## Mg5Pd6Sn (P2/m), Au substituting for Pd (next to 7 Mg, 6 Pd and 1 Sn), 1 in 12
WC results
density of states within about 0.4 eV of the Fermi level: 0.367 states/eV per atom

## TiGeO$_4$ (Pmmm), nitrogen-on-oxygen substitution (next to 3 Ge), doped with 6.25% nitrogen
r²SCAN results
calculated widest gap near the Fermi level: 1.754 eV
calculated gap between filled and empty levels: 1.754 eV

## ordered ZrBr$_{0.5}$Cl$_{2.5}$ (Amm2), sulfur-on-chlorine substitution (site 1 of 3), 1/20 substitution
r2SCAN+D3(BJ) results
calculated widest gap near the Fermi level: 0.496 eV

## BaSrMn$_2$F$_{12}$ (R$\bar{3}$m)
AM05 results
calculated band gap: 2.07 eV

## Rb$_2$CaSn$_2$Se$_4$ (100) (C2/m), 7.7 Å slab
LAK results
remark: doubtful: it includes the strain energy of another functional's geometry
surface energy: 0.14 J/m2

## BaCrS$_2$ (100) (P4/nmm), 4.5 Å slab
r²SCAN results
remark: doubtful: it includes the strain energy of another functional's geometry
surface energy: 0.58 J/m2

## fct CoPt
r²SCAN results
density of states within about 0.4 eV of the Fermi level: 0.831 states/eV per atom
spin polarisation near the Fermi level: -64.52 %
largest spin moment on one atom: 2.118 μB
measured: ordered moment 1.7 μB (for Co, on a powder)

## Cs3K2AgSb2 (R-3m), (11-20) surface, 9.3 Å film
HSE06 results
calculated band gap: 0.58 eV

## CoRu$_3$Ag$_6$Cu$_6$ (Pm)
HSE06 results
remark: doubtful: it includes the strain energy of another functional's geometry
formation energy: 0.26 eV/atom

## SrSn$_2$Ge$_2$ (P$\bar{3}$m1)
PBEsol results
remark: without LO-TO splitting
highest zone-center phonon: 174 cm-1

## TaWSe3Te (P-6m2)
rev-vdW-DF2 results
density of states within about 0.4 eV of the Fermi level: 0.465 states/eV per atom

## RbK5P2 (P3m1), (11-20) surface, 5.7 Å film
PET-OMAD-S (machine-learned potential) results
surface energy: 0.15 J/m2

## Sc$_6$RhTe$_2$ (P31m), neutral scandium on the tellurium site, supercell of 27 atoms
r²SCAN results
density of states within about 0.4 eV of the Fermi level: 0.925 states/eV per atom

## HfSbS4 (C2/m)
LDA results
density of states within about 0.2 eV of the Fermi level: 0.300 states/eV per atom

## CuFeCoSn$_2$ (Pmma)
PET-OMat-S (machine-learned potential) results
bulk modulus: 96 GPa

## Hf$_3$P (I$\bar{4}$)
PBEsol results
volume: 18.5 Å³/atom